DFT results

Sc2SeTe2, neutral selenium antisite on the tellurium site (Se_Te) (6-fold site) in a sheet, 35-atom supercell, elemental reference states by DFT (PBE) (remark: doubtful: it includes the strain energy of another functional's geometry) → E_f -0.74 eV
C49 ZrSi2, (001) surface, 5.5 Å slab by DFT (PBE) (remark: doubtful: it includes the strain energy of another functional's geometry) → surface energy σ 1.66 J m⁻²
SrCuNiAs2 in I-4m2, substitutional germanium impurity at the arsenic site (Ge_As), 1-in-10 replacement by DFT (PBE) → substitution energy E_sub 0.29 eV
RhCu2 in I4/mmm, (001) surface, 5.5 Å slab by DFT (PBE) → mean nearest-neighbor separation 2.603 angstrom, extent of the slab's atomic coordinates along the surface normal 3.599 angstrom, shortest interatomic distance 2.603 angstrom
breithauptite (NiSb) in P63/mmc, (11-20) surface, 7.8 Å film by DFT (PBEsol) → density of states N(E) averaged over approximately E_F ± 0.4 eV 0.593 states/eV per atom
TiVO4 in Pmn2_1, (010) surface, 3.7 Å slab by HSE06+D3(BJ)-ATM → largest single-site spin moment (m_max) 0.720 Bohr magnetons
Si2GeSn in P3m1, neutral Sn vacancy, 36-atom cell, from the pure elements by SCAN (remark: doubtful: it includes the strain energy of another functional's geometry) → E_f 1.41 eV
ZrSiO4 in Imm2 by DFT (PBEsol) → lattice parameter along the a axis 5.868 angstrom, lattice parameter b 9.994 angstrom, c 9.767 angstrom
Mg2CdZnO4 in P4/mmm, substitutional phosphorus impurity at the oxygen site (P_O) (next to 2 Cd and 4 Mg), 1-in-16 replacement by DFT (PBEsol) → substitution energy E_sub 6.62 eV
YNbO4 in P2_1 by DFT (PBE) → electron effective mass 2.02 m₀
Ag5InSn2 in Pmm2, substitutional gallium impurity at the tin site (Ga_Sn) (site 2 of 2), doped with 25% gallium by DFT (PBE) → density of states N(E) averaged over approximately E_F ± 0.4 eV 0.309 states/eV per atom
Cd2PbHg3S3Se3 in P31m by DFT (LDA) → mean atomic volume 27.2 A^3/atom
CdZnSe2 in R3m by HSE06@PBE → computed energy band gap 1.60 eV [measured: CdZnSe2 (alloy, F-43m): band gap 2.1 eV (experimental value quoted from Adachi's 2009 compilation)]
hexagonal La2O2S, (11-20) surface, 8.0 Å slab by WC (remark: doubtful: it includes the strain energy of another functional's geometry) → surface energy σ 1.07 J m⁻²
AgCuAl2 in R3m, (11-20) surface, 8.6 Å slab by EAM (force field) → surface energy σ 1.21 J m⁻²
TiMo2 in P21/m, (010) surface, 6.6 Å film by EAM (force field) → surface energy σ 1.89 J m⁻²
Mo2S3Se in P3m1, substitutional arsenic impurity at the sulfur site (As_S) (site 1 of 3), 1-in-12 replacement by DFT (LDA) (remark: doubtful: it includes the strain energy of another functional's geometry) → substitution energy E_sub 1.92 eV
Si2CN4 in Aea2, (100) surface, 11.0 Å slab by DFT (PBE) → VBM depth below vacuum 6.39 eV
La2Si2O7 in P2_1/m, substitutional nitrogen impurity at the oxygen site (N_O) (site 4 of 5), 1-in-28 replacement by DFT (r2SCAN) → lattice parameter along the a axis 5.152 angstrom, lattice parameter b 8.701 angstrom, c 7.618 angstrom, mean shortest interatomic distance from the doping site 1.712 angstrom, relative change in volume per atom 0.931 %
CaCd2Sb2 in P-3m1, (10-11) surface, 10.6 Å film by DFT (PBEsol) → VBM depth below vacuum 4.36 eV
InGaSe2 in R3m, two-dimensional crystal, 2-layer slab by HSE06@PBE (remark: doubtful) → conduction band minimum below the vacuum level 4.43 eV
Tl2BiAsCl8 in Immm by DFT (LDA) (remark: doubtful: it includes the strain energy of another functional's geometry) → formation energy from the elements -0.96 eV atom⁻¹
SeS in P4/mmm, (001) surface, 11.0 Å slab by DFT (LDA) → work function φ 5.40 eV
B3P2N in Cmc2_1 by DFT (PBEsol) → electron effective mass 0.37 m₀
HfPtSi in Pnma, substitutional titanium impurity at the hafnium site (Ti_Hf), 1-in-8 replacement by hybrid DFT (HSE06) → computed gap between the highest occupied and lowest unoccupied levels 0.000 eV
Li2HfF6 in P-31m, (11-20) surface, 7.5 Å film by WC → conduction band minimum below the vacuum level 3.27 eV
Nb2Se3Te in P3m1, Sb substituting for Se (site 1 of 3), under +1% of biaxial strain in the (0001) plane, 8.33% Sb by PBE+D3(BJ) → lattice parameter along the a axis 3.507 angstrom, c 12.33 angstrom, ⟨d⟩ from the doped site to its 3 NNs 2.816 angstrom, relative change in volume per atom -0.598 %
D023 ZrAl3, (100) surface, 8.0 Å slab by EAM (force field) → surface energy σ 1.02 J m⁻²
Sc3Ta3AlGaN2 in Amm2 by DFT (PBEsol) → mean atomic volume 15.2 A^3/atom
TiPtNiAl3 in Amm2, substitutional magnesium impurity at the titanium site (Mg_Ti), doped with 25% magnesium by DFT (LDA) → density of states N(E) averaged over approximately E_F ± 0.4 eV 0.521 states/eV per atom
GeSi5N8 in I-4, neutral germanium antisite on the silicon site (Ge_Si) (site 1 of 2), 28-atom simulation cell by HSE06@PBE → computed width of the largest electronic gap close to E_F 5.161 eV, computed gap between the highest occupied and lowest unoccupied levels 5.161 eV
Ga3AlN4 in Cm by DFT (PBEsol) → electron effective mass 0.21 m₀